Calculated properties

formula & space group & method & volume [Å³/atom] & measured \\
\hline
Ni$_3$O(OH)$_4$ & P-3m1 & r2SCAN+U+rVV10 & 8 & - \\
alpha-LuAlB$_4$ & - & DFT-r2SCAN & 10 & volume 9.88 Å³/atom (299 K, diffraction) \\
CaLa$_3$Ir$_8$ intermetallic & R3m & DFT-r2SCAN & 19 & - \\
V6W5Al & Cmmm & DFT-r2SCAN & 14 & - \\
Ra$_2$YbB$_6$O$_{12}$ & R-3 & DFT-r2SCAN & 13 & - \\
Mn$_4$Co$_3$Ru intermetallic & Pmmm & DFT-r2SCAN & 12 & - \\
SrBiS$_3$ (strontium bismuth sulfide) & P2$_1$2$_1$2$_1$ & r2SCAN+rVV10 & 25 & - \\
FeIr$_2$Zn intermetallic & P4/mmm & DFT-r2SCAN & 14 & - \\
La$_3$NiAl$_5$ intermetallic & P-62m & DFT-r2SCAN & 23 & - \\
Mg2CoBr6 & P-31m & r2SCAN+U+rVV10 & 26 & - \\
HfZr$_2$Ga$_9$ intermetallic & P4/mmm & DFT-r2SCAN & 17 & - \\
NiRhZn$_2$ intermetallic & Fm-3m & DFT-r2SCAN & 12 & - \\
Zn$_2$Ga$_3$Al$_6$ intermetallic & R-3m & DFT-r2SCAN & 16 & - \\
Cs$_2$FeO$_4$ (cesium ferrate) & Pnma & r2SCAN+U & 21 & - \\
Hf$_3$Rh$_2$PdAl$_3$ intermetallic & P-62m & DFT-r2SCAN & 17 & - \\
CuC$_{12}$N$_4$H$_8$Br$_2$ & P-1 & r2SCAN+rVV10 & 12 & volume 12.29 Å³/atom (298 K, diffraction) \\